First-principles data

r2SCAN predicts that cubic GeS in Fm-3m, no. 225 has a volume of 19.6 Å³/atom. Experiment gives GeS (Pnma) a volume of 20.54 Å³/atom (diffraction).
PET-OMAD-S (machine-learned potential) gives ordered Si0.5Sn0.5 in P63mc, no. 186 ((0001) biaxial strain, ε = +2.25%) a volume of 27.8 Å³/atom.
PBEsol predicts that AgSb in P3m1, no. 156 has a volume of 21.8 Å³/atom.
r2SCAN+rVV10 predicts that BN in P63/mmc, no. 194 has a volume of 5.4 Å³/atom. As measured, BN (F-43m) has a volume of 5.91 Å³/atom (diffraction).
PBEsol gives Al2RuNb in I-4m2, no. 119 a volume of 15.0 Å³/atom.
PBEsol predicts that ordered Al0.5In0.5N in R-3m, no. 166 has a volume of 10.4 Å³/atom.
r2SCAN predicts that TaSi2C3 in P3m1, no. 156 has a volume of 11.6 Å³/atom.
PET-OMat-S (machine-learned potential) gives ordered Li2Se0.5S0.5 in R-3m, no. 166 (SL with (m, n) = (2, 2)) a volume of 16.7 Å³/atom.
PBEsol gives fluorite-type LuH2 in Fm-3m, no. 225 a volume of 10.2 Å³/atom. In the lab, it shows a volume of 10.62 Å³/atom (diffraction).
vdW-DF gives TlSr in Pm-3m, no. 221 a volume of 36.5 Å³/atom. Experiment gives it a volume of 32.92 Å³/atom (diffraction).
LAK predicts that A15 Mo3Ge in Pm-3n, no. 223 has a volume of 15.6 Å³/atom.
GFN1-xTB (tight binding) gives InAlP2 in P3m1 a volume of 23.8 Å³/atom.
PET-OMAD-S (machine-learned potential) gives cubic K2SiF6 in Fm-3m (at 6 GPa) a volume of 12.3 Å³/atom. In experiments on K2SiF6 (Fm-3m) at ambient pressure, the volume is 14.99 Å³/atom (diffraction).
r2SCAN gives Mg3Sb2 in P-3m1 (+1% uniaxial strain along [11-20]) a volume of 26.3 Å³/atom. In the lab, unstrained Mg3Sb2 (P-3m1) shows a volume of 26.18 Å³/atom (diffraction).
PBE+D3(BJ) predicts that brucite (MgH2O2) (pressurized to 6 GPa) has a volume of 7.3 Å³/atom. In experiments on MgH2O2 (P-3m1) at ambient pressure, the volume is 8.20 Å³/atom (diffraction).
PBE+D4 predicts that rock-salt KF has a volume of 19.5 Å³/atom. As measured, KF (Fm-3m) has a volume of 19.11 Å³/atom (diffraction).
r2SCAN gives NbTaRuC in P-6m2 a volume of 13.8 Å³/atom.
LDA gives antifluorite PbMg2 a volume of 25.5 Å³/atom. In experiments on it, the volume is 26.38 Å³/atom (293 K, diffraction).
SevenNet-0 (machine-learned potential) gives WC-type MoN in P-6m2 a volume of 10.3 Å³/atom. As measured, MoN (P63mc) has a volume of 10.01 Å³/atom (diffraction).
MACE-MPA-0 (machine-learned potential) gives ordered Zr0.25Ti0.75N in Cmmm, no. 65 a volume of 10.3 Å³/atom.
PET-OMat-S (machine-learned potential) gives rock-salt CaTe in Fm-3m, no. 225 a volume of 32.8 Å³/atom. When CaTe (Fm-3m) is measured, the volume is 31.93 Å³/atom (diffraction).
r2SCAN gives ordered Ta0.5Nb0.5Ru in P4/mmm, no. 123 a volume of 15.9 Å³/atom.
PBEsol gives Hf2ZrTiN4 in I4/mmm a volume of 11.1 Å³/atom.
PBEsol gives fcc Cu ((001) biaxial strain, ε = +1.6%) a volume of 11.4 Å³/atom. In experiments on unstrained Cu (Fm-3m), the volume is 11.81 Å³/atom (diffraction).